Simulation summary

At the r²SCAN level, tetragonal Ca1 La1 Ru2 Sn2 (P4mm) ((001) plane strained biaxially by +1.5%) shows a lattice parameter a of 4.661 Å, a c of 6.913 Å, a crystallographic density D<sub>x</sub> of 6.841 g cm⁻³, a nearest-neighbor distance averaged over all atoms of 2.834 Å, a shortest Ru–X distance (X in the first shell) of 2.704 Å and a d<sub>max</sub> from Ru to its first coordination shell of 2.705 Å.
At the HSE level, orthorhombic H4 K1 Pd2 Rb3 (Amm2) (uniaxially strained by -1.6% along [010]) shows a lattice parameter a of 6.096 Å, a unit-cell parameter b of 5.983 Å, a c of 12.81 Å, a crystallographic density D<sub>x</sub> of 3.641 g cm⁻³, a nearest-neighbor distance averaged over all atoms of 2.205 Å and a shortest Pd–X distance (X in the first shell) of 1.691 Å.
According to r²SCAN, HgZnTe2 (R3m) has a lattice parameter a of 4.479 Å, a c of 22.04 Å, a crystallographic density D<sub>x</sub> of 6.780 g cm⁻³ and a nearest-neighbor distance averaged over all atoms of 2.700 Å.
According to r²SCAN, orthorhombic La1 O1 S1 (Cmce) has a lattice parameter a of 13.27 Å, a unit-cell parameter b of 5.951 Å, a c of 5.945 Å, a crystallographic density D<sub>x</sub> of 5.291 g cm⁻³ and a nearest-neighbor distance averaged over all atoms of 2.293 Å. Measurements on it find a = 13.215, b = 5.943, c = 5.938 Å (diffraction, on the paper's own axes).
At the r²SCAN level, TiIrZnAl (F-43m) (-3% uniaxial strain along [111]) shows a lattice parameter a of 6.088 Å, a crystallographic density D<sub>x</sub> of 9.796 g cm⁻³, a nearest-neighbor distance averaged over all atoms of 2.557 Å, a shortest Al–X distance (X in the first shell) of 2.552 Å, a d<sub>max</sub> from Al to its first coordination shell of 2.664 Å and a mean transverse strain ε<sub>trans</sub> of 0.700 %.
According to r²SCAN, monoclinic Mo5 Ti1 (P2/m) has a lattice parameter a of 4.453 Å, a unit-cell parameter b of 4.443 Å, a c of 5.225 Å, a crystallographic density D<sub>x</sub> of 9.366 g cm⁻³, a nearest-neighbor distance averaged over all atoms of 2.709 Å and an average distance from Ti to its 8 nearest neighbors of 2.738 Å.
At the r²SCAN level, orthorhombic C4 Nb1 Ta2 V1 (Cmmm) shows a lattice parameter a of 6.212 Å, a unit-cell parameter b of 8.805 Å, a c of 3.119 Å, a crystallographic density D<sub>x</sub> of 10.78 g cm⁻³ and a nearest-neighbor distance averaged over all atoms of 2.182 Å.
At the r²SCAN level, In2Se (P-3m1) (-0.5% biaxial strain in the (11-20) plane) shows a lattice parameter a of 4.122 Å, a c of 5.525 Å, a crystallographic density D<sub>x</sub> of 6.276 g cm⁻³, a nearest-neighbor distance averaged over all atoms of 2.931 Å, a shortest In–X distance (X in the first shell) of 2.931 Å and a d<sub>max</sub> from In to its first coordination shell of 3.167 Å. In the lab, unstrained In2Se (phase not stated) shows a density of 6.17 g/cm³.
According to GGA-PBEsol, GdSiO (C2/m) has a lattice parameter a of 6.575 Å, a unit-cell parameter b of 3.797 Å, a c of 8.621 Å, a crystallographic density D<sub>x</sub> of 6.424 g cm⁻³, a nearest-neighbor distance averaged over all atoms of 2.306 Å and an angle β between the conventional lattice vectors a and c of 104.7 degrees.
At the GGA-PBEsol level, rhombohedral Bi1 F6 Tl1 (R-3) shows a lattice parameter a of 5.908 Å, a c of 15.38 Å, a crystallographic density D<sub>x</sub> of 5.653 g cm⁻³, a nearest-neighbor distance averaged over all atoms of 2.184 Å, a shortest Tl–X distance (X in the first shell) of 2.175 Å and a d<sub>max</sub> from Tl to its first coordination shell of 2.175 Å.
At the r²SCAN level, orthorhombic C2 Co1 Y1 (Amm2) shows a lattice parameter a of 3.578 Å, a unit-cell parameter b of 4.478 Å, a c of 5.965 Å, a crystallographic density D<sub>x</sub> of 5.972 g cm⁻³ and a nearest-neighbor distance averaged over all atoms of 1.828 Å. Experimentally, it has a = 3.54, b = 4.52, c = 6.03 Å (on the paper's own axes).
At the HSE level, orthorhombic Al3 As1 Ga2 P4 (Imm2) (under 8 GPa pressure) shows a lattice parameter a of 3.798 Å, a unit-cell parameter b of 3.799 Å, a c of 26.83 Å, a crystallographic density D<sub>x</sub> of 3.596 g cm⁻³, a nearest-neighbor distance averaged over all atoms of 2.319 Å and a shortest P–X distance (X in the first shell) of 2.312 Å.
According to r²SCAN, V2Cr3 (I4/mmm) has a lattice parameter a of 2.878 Å, a c of 14.47 Å, a crystallographic density D<sub>x</sub> of 7.148 g cm⁻³, a nearest-neighbor distance averaged over all atoms of 2.471 Å and an average distance from Cr to its 8 nearest neighbors of 2.488 Å.
According to r²SCAN, tetragonal Cl5 Nb1 Rb2 Se1 (I4mm) has a lattice parameter a of 7.156 Å, a c of 10.34 Å, a crystallographic density D<sub>x</sub> of 3.261 g cm⁻³, a nearest-neighbor distance averaged over all atoms of 2.676 Å and a mean shortest distance from Cl to any other atom of 2.455 Å.
According to r²SCAN, monoclinic C2 Ge1 Pb3 (Cm) has a lattice parameter a of 6.959 Å, a unit-cell parameter b of 12.02 Å, a c of 3.931 Å, a crystallographic density D<sub>x</sub> of 8.795 g cm⁻³, a nearest-neighbor distance averaged over all atoms of 2.382 Å and an average distance from Pb to its 2 nearest neighbors of 2.337 Å.
According to r²SCAN, trigonal Al1 In1 N2 (P3m1) ((11-20) plane strained biaxially by -1%) has a lattice parameter a of 3.291 Å, a c of 5.402 Å, a crystallographic density D<sub>x</sub> of 5.517 g cm⁻³, a nearest-neighbor distance averaged over all atoms of 1.940 Å, a shortest In–X distance (X in the first shell) of 2.089 Å and a d<sub>max</sub> from In to its first coordination shell of 2.170 Å.
According to r²SCAN, orthorhombic B2 N1 P1 (Pmc2<sub>1</sub>) ((001) plane strained biaxially by +2.4%) has a lattice parameter a of 2.954 Å, a unit-cell parameter b of 5.151 Å, a c of 4.770 Å, a crystallographic density D<sub>x</sub> of 3.047 g cm⁻³, a nearest-neighbor distance averaged over all atoms of 1.726 Å and a shortest P–X distance (X in the first shell) of 1.929 Å.
At the r²SCAN level, orthorhombic As1 Ga1 In1 Sb1 (Pmm2) (uniaxially strained by -4.5% along [100]) shows a lattice parameter a of 4.116 Å, a unit-cell parameter b of 4.347 Å, a c of 12.53 Å, a crystallographic density D<sub>x</sub> of 5.645 g cm⁻³, a nearest-neighbor distance averaged over all atoms of 2.596 Å and a shortest Ga–X distance (X in the first shell) of 2.482 Å.
At the r²SCAN level, Nb2O5 (C2/m) (+0.8% uniaxial strain along [100]) shows a lattice parameter a of 8.406 Å, a unit-cell parameter b of 6.756 Å, a c of 5.547 Å, a crystallographic density D<sub>x</sub> of 3.603 g cm⁻³, a nearest-neighbor distance averaged over all atoms of 1.853 Å and a shortest O–X distance (X in the first shell) of 1.816 Å. Experimentally, unstrained Nb2O5 (phase not stated) has a density of 4.47 g/cm³ (given as specific gravity).
At the r²SCAN+rVV10 level, rhombohedral Mn1 S2 (R-3m) ((0001) plane strained biaxially by +1.2%) shows a lattice parameter a of 3.391 Å, a c of 18.49 Å, a crystallographic density D<sub>x</sub> of 3.222 g cm⁻³, a nearest-neighbor distance averaged over all atoms of 2.347 Å, a shortest S–X distance (X in the first shell) of 2.347 Å and a d<sub>max</sub> from S to its first coordination shell of 2.347 Å. Experiment gives unstrained Mn1 S2 (Pa-3) a density of 3.46 g/cm³.
According to r²SCAN, monoclinic Nb1 Os1 Rh2 (C2/m) has a lattice parameter a of 5.458 Å, a unit-cell parameter b of 5.458 Å, a c of 3.917 Å, a crystallographic density D<sub>x</sub> of 13.92 g cm⁻³, a nearest-neighbor distance averaged over all atoms of 2.729 Å and an average distance from Nb to its 12 nearest neighbors of 2.743 Å.
At the r²SCAN level, cubic Al4 N3 P1 (P-43m) shows a lattice parameter a of 4.650 Å, a crystallographic density D<sub>x</sub> of 2.988 g cm⁻³, a nearest-neighbor distance averaged over all atoms of 1.990 Å, a shortest Al–X distance (X in the first shell) of 1.961 Å and a d<sub>max</sub> from Al to its first coordination shell of 2.193 Å.
According to r²SCAN, CuIn2AsSe2 (I-4m2) has a lattice parameter a of 4.211 Å, a c of 17.52 Å, a crystallographic density D<sub>x</sub> of 5.623 g cm⁻³, a nearest-neighbor distance averaged over all atoms of 2.530 Å, a shortest In–X distance (X in the first shell) of 2.619 Å and a d<sub>max</sub> from In to its first coordination shell of 2.638 Å.
According to GGA-PBEsol, tetragonal Li4 N2 Sr1 (I4<sub>1</sub>/amd) has a lattice parameter a of 3.787 Å, a c of 26.70 Å, a crystallographic density D<sub>x</sub> of 2.487 g cm⁻³ and a nearest-neighbor distance averaged over all atoms of 2.056 Å. Experimentally, Li4 N2 Sr1 (I41/amd) has a = 3.822, c = 27.042 Å (tetragonal Li4 N2 Sr1 type, X-ray diffraction).
At the HSE06+D3 level, triclinic Br3 I1 (P-1) (under 2 GPa pressure) shows a lattice parameter a of 5.500 Å, a unit-cell parameter b of 5.908 Å, a c of 8.487 Å, a crystallographic density D<sub>x</sub> of 4.811 g cm⁻³, a nearest-neighbor distance averaged over all atoms of 2.593 Å and a shortest Br–X distance (X in the first shell) of 2.503 Å.
At the GGA-PBEsol level, cubic Ce1 Hg1 (Pm-3m) shows a lattice parameter a of 3.746 Å, a crystallographic density D<sub>x</sub> of 10.77 g cm⁻³, a nearest-neighbor distance averaged over all atoms of 3.244 Å and an average distance from Ce to its 8 nearest neighbors of 3.244 Å. Experimentally, Ce1 Hg1 (Pm-3m) has a = 3.815 Å (CsCl type, 298 K).
According to r²SCAN, rhombohedral Mg1 O6 Sc2 Sn1 (R3) has a lattice parameter a of 5.294 Å, a c of 14.20 Å, a crystallographic density D<sub>x</sub> of 4.753 g cm⁻³, a nearest-neighbor distance averaged over all atoms of 2.048 Å, a shortest O–X distance (X in the first shell) of 2.037 Å and a d<sub>max</sub> from O to its first coordination shell of 2.213 Å.
At the HSE06+D3 level, Cl3F (Cmc21) (at 4 GPa) shows a lattice parameter a of 6.111 Å, a unit-cell parameter b of 7.695 Å, a c of 6.917 Å, a crystallographic density D<sub>x</sub> of 2.560 g cm⁻³, a nearest-neighbor distance averaged over all atoms of 1.823 Å and a shortest Cl–X distance (X in the first shell) of 1.678 Å.
According to r²SCAN, cubic N1 Ni6 Zn2 (Fm-3m) has a lattice parameter a of 7.231 Å, a crystallographic density D<sub>x</sub> of 8.730 g cm⁻³ and a nearest-neighbor distance averaged over all atoms of 2.007 Å.
At the r²SCAN level, tetragonal Ag1 Hf2 Pd3 (P4mm) (uniaxially strained by -0.5% along [001]) shows a lattice parameter a of 3.450 Å, a c of 8.652 Å, a crystallographic density D<sub>x</sub> of 12.64 g cm⁻³, a nearest-neighbor distance averaged over all atoms of 2.789 Å, a shortest Hf–X distance (X in the first shell) of 2.747 Å and a d<sub>max</sub> from Hf to its first coordination shell of 3.023 Å.
According to r²SCAN+D3(BJ), monoclinic S1 Se2 Si2 Te1 (Cm) has a lattice parameter a of 11.56 Å, a unit-cell parameter b of 5.859 Å, a c of 6.012 Å, a crystallographic density D<sub>x</sub> of 3.501 g cm⁻³, a nearest-neighbor distance averaged over all atoms of 2.251 Å and an angle β between the conventional lattice vectors a and c of 119.4 degrees.
At the HSE level, triclinic Ag2 Be1 Ge1 Se1 Te3 (P1) ((001) plane strained biaxially by +3%) shows a lattice parameter a of 6.343 Å, a unit-cell parameter b of 6.442 Å, a c of 7.004 Å, a crystallographic density D<sub>x</sub> of 5.681 g cm⁻³, a nearest-neighbor distance averaged over all atoms of 2.472 Å and a shortest Ag–X distance (X in the first shell) of 2.739 Å.